{"compound": "Sr2TeO5", "space_group": "C2/c", "method": "r2SCAN", "E_form [eV atom⁻¹]": -2.31}
{"compound": "theta-TaN", "space_group": "P-6m2", "method": "r2SCAN", "bulk modulus B_0 [GPa]": 361, "expt.": "bulk modulus = 351 GPa (powder, in situ high-pressure X-ray diffraction)"}
{"compound": "Pt2Cr3O7 (platinum chromium oxide)", "space_group": "P3", "method": "r2SCAN", "net spin moment [μB/atom]": 0.08}
{"compound": "V3O4 (vanadium oxide)", "space_group": "I4_132", "system": "element: Li", "method": "r2SCAN", "computed band gap after filling with lithium [eV]": 0.00}
{"compound": "RuPS3", "space_group": "C2/m", "method": "HSE06", "computed E_g^dir [eV]": 1.49, "computed E_g (with SOC) [eV]": 1.38}
{"compound": "VSI", "space_group": "C2/m", "system": "transition: either", "method": "HSE06 fit to orders, Monte Carlo", "remark": "from a model that lacks a coupling along its rows", "magnetic ordering temperature T_ord (total-energy mapping, HSE06) [K]": 348}
{"compound": "Ba4ZrN4 (barium zirconium nitride)", "space_group": "P-1", "method": "r2SCAN", "net spin moment [μB/atom]": 0.00}
{"compound": "Ca2Sb2O7", "space_group": "Imma", "method": "r2SCAN", "density ρ [g cm⁻³]": 5.17, "energy above the lowest-energy combination of other phases [meV per atom]": -81, "cohesive energy (E_coh) [eV atom⁻¹]": 5.01}
{"compound": "NiPd3S (nickel palladium sulfide)", "space_group": "R-3c", "system": "(10-11) surface, no spin", "method": "r2SCAN", "surface formation energy [J m-2]": 1.09}
{"compound": "ZnBeSi2N4", "space_group": "I-4", "method": "DD-RSH-CAM with spin-orbit coupling", "computed DD-RSH-CAM minimum direct gap minus fundamental gap [eV]": 0.18}
{"compound": "Nb3MnP4 (niobium manganese phosphide)", "space_group": "P6_3/mmc", "method": "r²SCAN+rVV10", "largest atomic magnetic moment [μ_B]": 3.25, "saturation magnetisation μ_0M_s [T]": 0.00, "absolute spin polarisation at the Fermi level [%]": 0.00, "energy by which FM order is favored over the best competing order [meV per magnetic atom]": -7}
{"compound": "Cr3As", "space_group": "Pm-3n", "method": "r2SCAN", "mean atomic volume [Å³ per atom]": 13.1}